DFT results

GGA-PBE gives a tetragonal PtRh(110) slab (#123) (film thickness 11.6 Å) (remark: doubtful: it includes the strain energy of another functional's geometry) a surface energy of 2.16 J/m2. PBE+D3(BJ) predicts that a sheet of orthorhombic ordered Al0.5In1.5SbBi (#42) (1 layer thick) has a cleavage energy of 0.78 J/m2. GGA-PBEsol predicts that trigonal Si4Ge3C (#156) has a computed band gap of 0.00 eV. GGA-PBEsol predicts that an orthorhombic Au2O3(010) slab (#43) (film thickness 6.4 Å) has an ionization energy of 6.55 eV. LDA predicts that a sheet of ZrSnSe2Te2 (P2/m) (1 layer) (remark: doubtful) has a density of states within about 0.2 eV of the Fermi level of 0.287 states/eV per atom. HSE06@PBE predicts that trigonal ZnSiN2 (#156) has a computed widest gap near the Fermi level of 2.431 eV and a computed gap between filled and empty levels of 2.431 eV. PBE+rVV10L gives a trigonal MoTaN2(10-10) slab (#164) (film thickness 10.0 Å) a computed band gap of 0.00 eV. GGA-PBE gives the (100) surface of NbWSi4 (C2/m) (4.0 Å film) a computed band gap of 0.00 eV. PET-OMat-S (machine-learned potential) gives trigonal ordered CdSe0.5Te0.5 (#156) a shear modulus (Hill average) of 13.72 GPa, a Young's modulus (Hill average) of 36.80 GPa, an elastic constant C11 of 58.19 GPa, an elastic constant C12 of 31.64 GPa, an elastic constant C13 of 25.69 GPa and an elastic constant C33 of 65.40 GPa. PBE0@PBE predicts that Se substituting for Cl in LiCl (Immm) (under +1.6% of biaxial strain in the (110) plane, 1 in 16) has a computed widest gap near the Fermi level of 4.657 eV, a computed gap between filled and empty levels of 2.200 eV, a net spin moment of the cell of 1 μB and a largest spin moment on one atom of 0.330 μB. Experiment gives undoped LiCl (Fm-3m) an optical gap of 8.6 eV (lowest absorption peak). GGA-PBE predicts that an α-TiO(010) slab (film thickness 8.3 Å) has a density of states within about 0.2 eV of the Fermi level of 0.399 states/eV per atom. GGA-PBEsol predicts that a monoclinic WGeSi(010) slab (#8) (film thickness 6.9 Å) has a mean distance to the nearest neighbour of 2.545 Å, a distance between the film's outermost nuclei of 4.964 Å and a shortest distance between two atoms of 2.491 Å. GGA-PBE gives neutral titanium on the zirconium site (TiZr) (site 1 of 2) in orthorhombic ordered Hf0.25Zr0.5Ti0.25O2 (#35) (cell size N_atoms = 24) a mean outward shift of the defect site's first shell of neighbours of -0.080 Å and a largest shift of a host atom of 0.192 Å. GGA-PBEsol gives a sheet of PtS2 (under +2% of biaxial strain in its plane) an ionization energy of 6.29 eV. r²SCAN gives the (010) surface of PdNiGe (Amm2) (11.1 Å film) a density of states within about 0.2 eV of the Fermi level of 0.370 states/eV per atom. revPBE predicts that neutral gold on the sodium site (AuNa) in tetragonal Au2Na (#141) (Na-rich chemical potentials, 24 atoms per supercell, biaxial ε∥ = -0.5% in (001)) has a formation energy of 1.65 eV. GGA-PBE gives a cubic CsO4Cl(001) slab (film thickness 8.1 Å) an ionization energy of 7.06 eV. GGA-PBE predicts that a neutral titanium vacancy (VTi) in cubic Co4NbTi (#216) (cell size N_atoms = 24) has a mean outward shift of the defect site's first shell of neighbours of -0.042 Å and a largest shift of a host atom of 0.257 Å. revPBE gives neutral carbon on the silicon site (CSi) in hexagonal TiSiC2 (#186) (32-atom supercell, referenced to the pure elements) (remark: doubtful: it includes the strain energy of another functional's geometry) a formation energy of 4.37 eV. LDA gives an α′-FeCo(110) slab (film thickness 9.9 Å) a density of states within about 0.2 eV of the Fermi level of 0.740 states/eV per atom, a spin polarisation near the Fermi level of -54.86 % and a largest spin moment on one atom of 2.838 μB. GGA-PBEsol gives monoclinic Ti2FeP2Cl2 (#8) (remark: doubtful) a lowest optical phonon at the zone centre (negative if imaginary) of 119.7 cm⁻¹. PBE+D3(BJ) predicts that substitutional lead on the indium site (PbIn) (site 1 of 2) in trigonal ordered In0.5Ga0.5S0.25Se0.75 (#156) (with 12.5% lead) has a lattice constant a of 3.868 Å, a lattice constant c of 16.40 Å, a mean distance from the doped site to its 4 nearest neighbours of 2.828 Å and a change in volume per atom of 1.709 %. GGA-PBE gives SiGe3C2O2S2 (P1) (remark: doubtful) a hole mass (harmonic mean over directions) of 1.887 m_e. GGA-PBEsol gives a substitutional manganese dopant (MnPt) in cubic Pt (#225) (substituted fraction x = 1/27) a density of states within about 0.4 eV of the Fermi level of 1.387 states/eV per atom, a spin polarisation near the Fermi level of 5.14 %, a net spin moment of the cell of 4.916 μB and a largest spin moment on one atom of 3.662 μB.